Computed values

Formula, Space group, Method, Remark, ΔH_f [eV/atom], experiment
KLaTe2, R-3m, PET-MAD-S 1.6 (machine-learned potential), -, -1.80, -
Ga2AlP2As, I-4m2, r²SCAN, -, -0.56, -
NbRuPtAl, P4mm, GGA-PBE, doubtful: it includes the strain energy of another functional's geometry, -0.64, -
TlGaSe2, I4/mcm, PET-OMAD-S (machine-learned potential), -, -0.53, -
CsCl-type ScPt, -, revPBE, -, -1.20, formation enthalpy = -209.6 kJ/mol
HfNbC2, R-3m, SevenNet-0 (machine-learned potential), -, -0.80, -
wurtzite CdSe, P63mc, GGA-PBEsol, -, -0.55, "formation enthalpy = -34.6 kcal/mol (wurtzite, 298 K)"
NbIr3, Pm-3m, GGA-PBEsol, -, -0.63, -
Heusler LuNi2Sn, Fm-3m, AM05, doubtful: it includes the strain energy of another functional's geometry, -0.48, -
BeCdSSe, P3m1, PBEsol+D3(BJ), -, -0.60, -
Ti2Mg, P63/mmc, GGA-PBE, doubtful: it includes the strain energy of another functional's geometry, 0.29, -
CuNiAl2, Fm-3m, GGA-PBEsol, -, -0.46, -
Ca3Cd2Hg, P-3m1, DFT-LDA, -, -0.48, -
zincblende AlP, F-43m, r²SCAN, -, -0.76, formation enthalpy = -160 kJ/mol
Al2SbP, R-3m, RPBE, -, -0.13, -
Hf3ZrN4, P-6m2, PET-OMAD-S (machine-learned potential), -, -1.92, -
BeZnS2, P3m1, r²SCAN+rVV10, -, -1.09, -
SrAlGe, P-6m2, PET-OMat-S (machine-learned potential), -, -0.47, -
BeHgS2, P3m1, r²SCAN+rVV10, -, -0.61, -
ZrNbCN, P3m1, r²SCAN, -, -1.20, -
B2NAs, P-4m2, GGA-PBE, -, 0.12, -
TiNbMoAl5, P4/mmm, GGA-PBE, doubtful: it includes the strain energy of another functional's geometry, -0.27, -
A15 Nb3Os, -, revPBE, -, -0.27, -
Cs2RbCl3, P-3m1, PET-OMAD-S (machine-learned potential), -, -1.97, -
TiWVC, P63mc, PET-OMat-S (machine-learned potential), -, -0.18, -
TaSiC2, P3m1, MS2, doubtful: it includes the strain energy of another functional's geometry, 0.16, -
D022 TiAl3, -, revPBE, doubtful: it includes the strain energy of another functional's geometry, -0.40, formation enthalpy = -149.6 kJ/mol (from fcc Al and alpha-Ti)
MgCd2S3, P3m1, PW91, -, -1.03, -
HfTaNbN3, I4mm, MACE-MPA-0 (machine-learned potential), -, -1.28, -
Nb2CN, P-6m2, GGA-PBEsol, -, -0.95, -
CsRb3I4, Pm-3m, DFT-LDA, -, -1.93, -
MgAgAs-type ScAuSn, -, PET-MAD-S 1.6 (machine-learned potential), -, -0.84, -